| Formula | Space group | observed | Functional | Result |
|---|---|---|---|---|
| cerium iron phosphide Ce2Fe12P7 | P-6 | - | DFT (r2SCAN) | resistivity times mean free path along worst axis 264 ×10⁻¹⁶ Ω m²; spin polarisation of current 1 % |
| BiPbIO6 | P312 | - | DFT (r2SCAN) | distance to the next valence band 0.89 eV |
| HfVF6 | C2/m | - | r2SCAN+U | field gradient Vzz (Hf) -0.22 ×10²¹ V/m²; field gradient's asymmetry (Hf) 0.57; quadrupole coupling size (Hf) 17.8 MHz; highest NQR line (Hf) 3.69 MHz; field gradient Vzz (V) 0.015 ×10²¹ V/m²; field gradient's asymmetry (V) 0.24 |
| V4CoIr3 intermetallic | I4/mmm | - | DFT (r2SCAN) | states at the Fermi level 0.80 per eV per atom |
| C2H7O2N3 | P-1 | volume = 7.98 Å³/atom (293 K, diffraction) | r2SCAN+rVV10 | volume 7.6 Å³ per atom |
| Mg3Te2O6Cl2 | C2/m | - | r2SCAN+rVV10 | electrons per atom (filled shells, O 2p) 5.2; band centre from the valence band top (filled shells, O 2p) -2.25 eV |
| TbHg3 intermetallic | P63/mmc | - | DFT (r2SCAN) | mean Bader basin volume (Tb) 17.6 Å³; mean Bader basin volume (Hg) 25.3 Å³ |
| sodium silver hafnium fluoride NaAg2HfF8 | P2/m | - | r2SCAN+rVV10 | sizes of spin moments (with spin-orbit coupling, Ag) 0.30 μB |